According to G0W0@r2SCAN, with spin-orbit coupling where it matters, averaged at 300 K, over all directions, trigonal CuSTeY in P3m1 (start: r²SCAN, carriers: both) has a G0W0 avg. electron mass m* of 0.79 m0 and an average effective mass of holes in one-shot GW of 0.33 m0. According to r2SCAN+rVV10, tetragonal AgAsCu2S4 in I-42m has a volume of 19 Å^3/atom. At the DFT (r2SCAN) level, cubic MnOTi3 in Pm-3m shows a largest local moment of 3.67 μ_B, a μ0M of 0.31 T, a magnitude of the spin polarisation of the Fermi-level density of states of 61 % and an energy of the lowest non-ferromagnetic order relative to the ferromagnetic state of 86 meV per magnetic atom. According to DFT (r2SCAN), BP3N6 in P1 has a total magnetic moment per atom of 0.0 μ_B/atom. According to r2SCAN+U, CoFeInO4 in R3m has a ρ of 5.85 g cm⁻³ and a decomposition energy (negative if stable) of 16 meV atom⁻¹. According to r2SCAN+rVV10, triclinic LaS4V in P-1 has a volume of 21 Å^3/atom. At the r2SCAN+rVV10 level, monoclinic Cl7SbZn in C2 shows a ΔEf of -1.1 eV per atom. According to r2SCAN+U, monoclinic CuFeO6Ru2 in C2/m has a ρ of 6.31 g cm⁻³, a decomposition energy (negative if stable) of 43 meV atom⁻¹ and a total density of states (TDOS) at EF of 0.17 per eV per atom. According to DFT (r2SCAN), cubic F3Mg3N in Pm-3m has a volume of 11 Å^3/atom. Measurements on it find a volume of 10.71 Å³/atom (diffraction). According to DFT (r2SCAN), monoclinic Fe5N in P2/m has a ΔEf of -0.1 eV per atom. At the r2SCAN+U level, CoO2 in I-42d shows a total magnetic moment per atom of 0.0 μ_B/atom. At the DFT-PBEsol level, the (110) surface plane of tetragonal FeNb2 in I4/mmm shows a work function φ of 4.3 eV.